Simulation summary

simple cubic bismuth (Pm-3m) | rSCAN | K0 49 GPa [measured: Bi (R-3m): bulk modulus = 34.23 GPa (single crystal, 4.2 K, from ultrasonic pulse-echo elastic constants)]
zinc-blende cadmium telluride (F-43m), [111] axis strained by +1%, remaining dimensions unchanged | GW (G0W0@PBE) | calculated lowest direct band-gap energy E_dir 1.405 eV [measured: unstrained CdTe (β, F-43m): band gap = 1.44 eV (300 K)]
rutile tin dioxide (P42/mnm) | LDA | volume 11.9 Å³/atom [measured: volume = 11.92 Å³/atom (diffraction)]
VNb3P4 (Pmm2) | PBE (remark: doubtful) | mean density of states in a window of roughly ±0.2 eV centred on EF 0.283 states/eV per atom
CsKBr2 (P-3m1), +1.5% (0001) biaxial strain, out-of-plane dimension fixed | PBEsol | calculated electronic band gap 4.20 eV
HfTiIr2Si4 (Pm), -3% uniaxial strain along [010], other dimensions held | rVV10 | mean density of states in a window of roughly ±0.2 eV centred on EF 0.560 states/eV per atom | energy relative to the unstrained structure 8.837 meV/atom | uniaxial stress (+ tensile, − compressive) -6.384 GPa
Mg4SnSiO8 (P3m1) | rigid-ion Morse (force field) | volume 11.7 Å³/atom
Hg2SnSe4 (I-4), under biaxial strain of -3% in the (001) plane | PBE | calculated electronic band gap 0.20 eV
silver copper sulfide (Cmcm), under biaxial strain of -1.5% in the (001) plane | PET-OMat-S (machine-learned potential) | energy relative to the unstrained structure 3.714 meV/atom | average of the two in-plane principal stresses (tension taken as positive) -2.170 GPa
SrAl2TiO6 (I-42m) | r²SCAN | calculated lowest direct band-gap energy E_dir 1.929 eV
thortveitite-type Mg2As2O7 (C2/m), -1% biaxial strain in the (001) plane | PBE | d_max from Mg to its first coordination shell 2.203 Å | lattice strain perpendicular to the (001) planes 0.889 %
Ruddlesden–Popper Ba3Zr2O7 | rigid-ion Morse (force field) | Voigt–Reuss–Hill shear modulus 66.70 GPa | Hill Young's modulus EH 171.1 GPa | elastic stiffness coefficient c11 304.9 GPa | elastic stiffness coefficient c12 63.16 GPa | elastic stiffness coefficient c13 55.36 GPa | elastic stiffness coefficient c33 232.2 GPa